Simulation summary

CaGe2Br6 in No. 166; PBE0; calculated energy band gap 3.6 eV
GeTiO4 in Cc; DD-r2SCANH; calculated energy band gap 8.5 eV
CsRb2MgCl5 in No. 71; HSE06; calculated energy band gap 6.0 eV
Ag2ZnSiS4 in Pmn21, +2% biaxial strain in the (001) plane, other dimensions held; B1WC; calculated energy band gap 2.3 eV; vs measured: unstrained Ag2ZnSiS4 (Pc): optical gap 3.28 eV (at an unstated temperature, by diffuse reflectance spectroscopy)
GaB2As3 in P3m1; SCAN; calculated energy band gap 0.4 eV
NiYScSiO6 in No. 146; PBEsol+DMFT; calculated energy band gap 4.8 eV
alpha-NaFeO2-type SrHfN2 in No. 166, (0001) in-plane biaxial strain of +2%, no out-of-plane cell relaxation; HSE06; calculated energy band gap 1.1 eV
ordered HgS0.25Te0.75 in No. 160, cell parameters taken from Cd4STe3; HSEsol; calculated energy band gap 0.0 eV
Sr2BiF2 in No. 139; HSE06; calculated energy band gap 0.0 eV
SrCuO2 in No. 63, 7.5 GPa; LDA+U; calculated energy band gap 0.0 eV; vs measured: SrCuO2 (Cmcm): optical gap 1.42 eV (roughly, for light polarised along the Cu–O chains, at 300 K, by optical absorption and photoreflectance, on a single crystal)
pyrochlore-type In2Si2O7; WC; calculated energy band gap 1.9 eV
ordered In0.8Ga0.2P0.6As0.4 in No. 160, +1.5% [11-20] uniaxial strain; HSE06; calculated energy band gap 0.6 eV